- Zn$_{2}$PI, nanosheet: PW91+SOC (remark: doubtful) ionization potential 4.4 eV
- pyrite-type PtSb2 (Pa-3): PET-MAD-S 1.6 (machine-learned potential) (remark: without LO-TO splitting) maximum zone-center phonon frequency (no LO-TO splitting) 197 cm-1; vs measured: highest zone-centre phonon = 202 cm⁻¹ (single crystal, 295 K, far-infrared reflectivity)
- hexagonal close-packed Mg, -1.6% (11$\bar{2}$0) biaxial strain: PET-OMAD-S (machine-learned potential) (remark: without LO-TO splitting) maximum zone-center phonon frequency (no LO-TO splitting) 268 cm-1; vs measured: unstrained Mg (hcp, P63/mmc): highest zone-centre phonon = 7.23 THz (290 K, Γ3+ mode, from force-constant fit to measured phonon data)
- GaGd (#63), +0.5% (001) biaxial strain: PBEsol distance from gadolinium to the furthest atom in its first coordination sphere 3.176 angstrom, strain along the (001) plane normal -0.398 %
- TiZrN2 (P4/mmm), at 2 GPa: PBEsol+SOC N(E) within ~0.2 eV of E$_{F}$ 0.415 states/eV per atom, average v$_{F}$ 7.360 10⁵ m/s
- ordered Sn$_{0.5}$Ge$_{0.5}$OSe (#65), cell parameters taken from SnGeO$_{2}$S$_{2}$: PBE N(E) within ~0.2 eV of E$_{F}$ 0.236 states/eV per atom
- ReSbBr (#187): rVV10 N(E) within ~0.2 eV of E$_{F}$ 0.979 states/eV per atom, DOS spin polarization near E$_{F}$ 20.56 %, largest local spin magnetic moment μ$_{spin}$ 0.822 μB
- Cs$_{3}$Cl$_{2}$Br (#71): PET-OMat-S+D3(BJ) (machine-learned potential) enthalpy of formation -2.2 eV/atom